Simulation summary

Q: What does HSE give for cubic NaZrRhSn (F-43m)?
A: The theoretical band gap is 1.48 eV.

Task: estimate the HSE result for Sr2Y3ScO8 (Pmn21).
Answer: hole effective mass (harmonic mean over directions) 2.388 m₀ and alloy formation enthalpy from the Pnma parent compounds SrY2O4 and SrSc2O4 9.431 meV atom⁻¹

Q: What does r²SCAN give for monoclinic Y3Al2InN6 (C2/m)?
A: The mean distance d_avg of the 6 nearest atoms from the Al site is 2.275 Å.

Q: What does WC give for KLiZrF6 (P312) (remark: doubtful)?
A: The hole effective mass (harmonic mean over directions) is 8.146 m₀.

Task: estimate the rev-vdW-DF2 result for tetragonal PtAl4Sn (P4/mmm) (keeping the PtAl4Ge lattice).
Answer: DOS near EF (about ±0.2 eV) 0.231 states/eV per atom

Q: What does HSE give for hexagonal Co3Si (P63/mmc) (under biaxial strain of +3% in the (10-10) plane)?
A: The DOS near EF (about ±0.2 eV) is 0.504 states/eV per atom, the strain energy Es is 28.74 meV atom⁻¹ and the average in-plane stress (σxx + σyy)/2 (tensile > 0) is 14.63 GPa.

Task: estimate the r²SCAN result for trigonal Al3P2As (P3m1) (at 1 GPa).
Answer: mean atomic volume 21.0 Å3/atom

Q: What does GGA-PBEsol give for monoclinic Hf2ZrVN2 (Pm) (remark: without LO-TO splitting)?
A: The highest phonon wavenumber at q = 0 (without LO–TO splitting) is 571 cm-1.

Task: estimate the GGA-PBEsol result for orthorhombic NbW3CN3 (Amm2).
Answer: DOS near EF (about ±0.2 eV) 0.357 states/eV per atom, Hill shear modulus 230.4 GPa, Young's modulus (Voigt–Reuss–Hill average) 577.2 GPa, Poisson's ratio νH in the Hill approximation 0.253, longitudinal sound speed in the polycrystalline material 7.015 km/s and transverse sound velocity vt of the polycrystalline aggregate 4.037 km/s

Q: What does DFT-LDA give for tetragonal GeSi2 (I-4m2) (under biaxial strain of -2% in the (001) plane)?
A: The mean atomic volume is 20.2 Å3/atom.

Task: estimate the GGA-PBEsol result for tetragonal ordered Mg0.2Cd0.8Se (I-4).
Answer: Debye temperature from elastic constants 189.6 K

Q: What does HSE give for monoclinic In5PAs2Sb2 (C2/m)?
A: The mean atomic volume is 24.5 Å3/atom.

Q: What does MACE-MPA-0 (machine-learned potential) give for orthorhombic Y2RuNiZn (Imm2) (under biaxial strain of -2% in the (001) plane)?
A: The strain energy Es is 6.653 meV atom⁻¹ and the average in-plane stress (σxx + σyy)/2 (tensile > 0) is -2.779 GPa.

Q: What does r²SCAN give for MoRhP (P-62m)?
A: The ΔEf is -0.62 eV/atom.

Q: What does SevenNet-l3i5 (machine-learned potential) give for NbZn2Mg (P4/mmm)?
A: The Hill shear modulus is 38.56 GPa, the Young's modulus (Voigt–Reuss–Hill average) is 102.7 GPa, the stiffness matrix element C11 is 143.1 GPa, the stiffness matrix element C12 is 58.91 GPa, the stiffness matrix element C13 is 97.71 GPa and the stiffness matrix element C33 is 130.6 GPa.

Q: What does GGA-PBEsol give for tetragonal YHf2Rh3 (P4/mmm)?
A: The lowest zone-centre optic mode frequency (negative when imaginary) is 53.85 cm-1, the basal-plane resistivity due to electron-phonon scattering at room temperature is 26.93 uOhm cm, the c-axis electron-phonon resistivity at room temperature is 32.92 uOhm cm, the electron-phonon mass enhancement parameter λ is 0.579 and the electron mean free path at room temperature is 4.134 nm.

Q: What does GGA-PBEsol give for tetragonal CuZrP2 (P4/nmm)?
A: The mean atomic volume is 14.6 Å3/atom.

Task: estimate the N12 result for orthorhombic NdSF (Cmme).
Answer: highest spin moment of any atom 2.965 Bohr magnetons

Q: What does SOGGA give for hexagonal TaTiC2 (P-6m2)?
A: The DOS near EF (about ±0.4 eV) is 0.311 states/eV per atom.

Task: estimate the GW (G₀W₀@r2SCAN) result for fluorite-type strontium difluoride.
Answer: theoretical band gap 10.38 eV

Task: estimate the HSE result for trigonal HfNbSi2C4 (P3m1) (under biaxial strain of -0.75% in the (0001) plane).
Answer: lowest zone-centre optic mode frequency (negative when imaginary) 51.95 cm-1

Task: estimate the vdW-DF2 result for trigonal Mo3TiC2Ge2 (P3m1) (remark: doubtful).
Answer: DOS near EF (about ±0.2 eV) 0.510 states/eV per atom

Q: What does PBEsol+D3(BJ) give for trigonal AlB2P3 (P3m1) (under uniaxial strain of +0.75% in the [0001] direction)?
A: The mean atomic volume is 14.2 Å3/atom.

Task: estimate the r2SCAN+D3(BJ) result for ilmenite-type magnesium metagermanate (under uniaxial strain of -3% in the [0001] direction) (remark: without LO-TO splitting).
Answer: highest phonon wavenumber at q = 0 (without LO–TO splitting) 741 cm-1
Experimentally, unstrained MgGeO3 (R-3) has a highest zone-centre phonon of 719 cm⁻¹ (powder, 293 K, Raman spectroscopy).